DFT results

Formula	Symmetry	Case	Functional	Remark	Result	lab value
lanthanum monogermanide (LaGe)	Pnma, no. 62	lattice parameters set to ZrGe values	DFT-LDA	-	D(E) averaged from about 0.2 eV below to about 0.2 eV above EF 0.789 states/eV per atom	-
titanium platinum selenide (TiPt2Se6)	P-3m1, no. 164	at 4 GPa	LDA (VWN)	-	D(E) averaged from about 0.2 eV below to about 0.2 eV above EF 0.281 states/eV per atom	-
ZrNbW2Ge2	P4mm	on the lattice of ZrNbV2Ge2	HSEsol	-	D(E) averaged from about 0.2 eV below to about 0.2 eV above EF 0.375 states/eV per atom	-
YAg2Ga2	I4/mmm	-	WC	-	D(E) averaged from about 0.2 eV below to about 0.2 eV above EF 0.535 states/eV per atom	-
La-Zr-Ir compound LaZr2Ir2	I4/mmm, no. 139	at 2 GPa	mBEEF	-	D(E) averaged from about 0.2 eV below to about 0.2 eV above EF 0.668 states/eV per atom	-
η-AuSn4	Ccce, no. 68	ε_biax = +1.6% in the (010) plane	GGA-PBEsol	-	D(E) averaged from about 0.2 eV below to about 0.2 eV above EF 0.450 states/eV per atom; ΔE vs. the undeformed cell 2.736 meV/atom; mean in-plane stress σ∥ (positive = tensile) 1.111 GPa	-
PtNi	R-3m	on the lattice of CuNi	DFT-LDA	-	D(E) averaged from about 0.2 eV below to about 0.2 eV above EF 1.546 states/eV per atom; average electron speed at the Fermi level 3.542 10⁵ m/s; degree of spin polarisation around EF -24.08 %; largest single-site spin moment (m_max) 0.335 μB	unstrained Ni0.5Pt0.5 (alloy, Fm-3m): ordered moment 0.28 μB (for Ni, magnetic diffuse neutron scattering)
B1 In2 N1 P2	Cm, no. 8	-	GGA-PBEsol	-	D(E) averaged from about 0.2 eV below to about 0.2 eV above EF 0.064 states/eV per atom	-
Hf-Ni compound HfNi5	Cmmm, no. 65	ε_biax = +1.5% in the (100) plane	r²SCAN	doubtful: the average over energy may be far from the value at the Fermi level itself, and can even change the other way	D(E) averaged from about 0.2 eV below to about 0.2 eV above EF 1.004 states/eV per atom	-
La-Al compound La3Al	Pm-3m, no. 221	-	WC	-	D(E) averaged from about 0.2 eV below to about 0.2 eV above EF 1.274 states/eV per atom	-
Zr3CN2	P-62m	-	r²SCAN	-	D(E) averaged from about 0.2 eV below to about 0.2 eV above EF 0.546 states/eV per atom; orientationally averaged unscreened plasma frequency 4.120 eV; bare in-plane plasma frequency ωp,ab 3.258 eV; c-axis Drude plasma frequency 5.449 eV; orientation-averaged ρλ product 13.21 10⁻¹⁶ Ω m²; (ρλ)_ab 22.30 10⁻¹⁶ Ω m²	-
Pt-Zn compound PtZn3	P4/mmm, no. 123	-	DFT-LDA	-	D(E) averaged from about 0.2 eV below to about 0.2 eV above EF 0.278 states/eV per atom; average electron speed at the Fermi level 8.761 10⁵ m/s	-
Ge3S3SeTe2	P31m	-	rVV10	-	D(E) averaged from about 0.2 eV below to about 0.2 eV above EF 0.790 states/eV per atom	-
RbLiZnF6	P312	-	LAK	doubtful: the average over energy may be far from the value at the Fermi level itself, and can even change the other way	D(E) averaged from about 0.2 eV below to about 0.2 eV above EF 1.130 states/eV per atom	-
Cu-Al compound CuAl	P4/mmm, no. 123	-	r²SCAN	-	D(E) averaged from about 0.2 eV below to about 0.2 eV above EF 0.270 states/eV per atom; average electron speed at the Fermi level 8.983 10⁵ m/s	-
V-Zn-Fe compound V2Zn5Fe	C222, no. 21	lattice parameters set to V2AlZn5 values	GGA-PBEsol	doubtful	D(E) averaged from about 0.2 eV below to about 0.2 eV above EF 0.804 states/eV per atom; degree of spin polarisation around EF -27.17 %; largest single-site spin moment (m_max) 2.257 μB	-
AgTi4	I4/mmm	+4.5% shear strain between [100] and [001]	GGA-PBEsol	-	D(E) averaged from about 0.2 eV below to about 0.2 eV above EF 1.251 states/eV per atom; ΔE vs. the undeformed cell 7.114 meV/atom; shear stress component 3.086 GPa	-
As1 Br2 Ca1 Cl1 Pb2	P4/mmm, no. 123	-	HSE	-	D(E) averaged from about 0.2 eV below to about 0.2 eV above EF 0.056 states/eV per atom; shear modulus (VRH average) 17.66 GPa; VRH-averaged elastic modulus E 45.61 GPa; c11 82.54 GPa; c12 16.52 GPa; c13 12.30 GPa	-
Hf2TiSSe5	Cm	at 1.5 GPa	rVV10	-	D(E) averaged from about 0.2 eV below to about 0.2 eV above EF 0.144 states/eV per atom	-
L21 NbRu2Al	-	uniaxially strained by +1.5% along [111]	optB88-vdW	-	D(E) averaged from about 0.2 eV below to about 0.2 eV above EF 0.075 states/eV per atom; ΔE vs. the undeformed cell 2.676 meV/atom; uniaxial tensile stress (negative in compression) 3.814 GPa	-
Rh-Pt-Ir-Al compound RhPtIrAl3	P4mm, no. 99	-	GGA-PBEsol	-	D(E) averaged from about 0.2 eV below to about 0.2 eV above EF 0.233 states/eV per atom; shear modulus (VRH average) 88.63 GPa; VRH-averaged elastic modulus E 234.3 GPa; c11 371.5 GPa; c12 114.4 GPa; c13 189.0 GPa	-
Hf-Zn-In compound Hf2ZnIn	P4/mmm, no. 123	-	r²SCAN	-	D(E) averaged from about 0.2 eV below to about 0.2 eV above EF 0.778 states/eV per atom; average electron speed at the Fermi level 3.401 10⁵ m/s; orientationally averaged unscreened plasma frequency 4.124 eV; bare in-plane plasma frequency ωp,ab 4.591 eV; orientation-averaged ρλ product 12.79 10⁻¹⁶ Ω m²; (ρλ)_ab 10.81 10⁻¹⁶ Ω m²	-
At2 H1 In1	P6_3/mmc, no. 194	-	HSE06+D3(BJ)	-	D(E) averaged from about 0.2 eV below to about 0.2 eV above EF 0.544 states/eV per atom	-
Ba-Sr-Mg compound BaSrMg	Imma, no. 74	-	vdW-DF2	-	D(E) averaged from about 0.2 eV below to about 0.2 eV above EF 1.252 states/eV per atom	-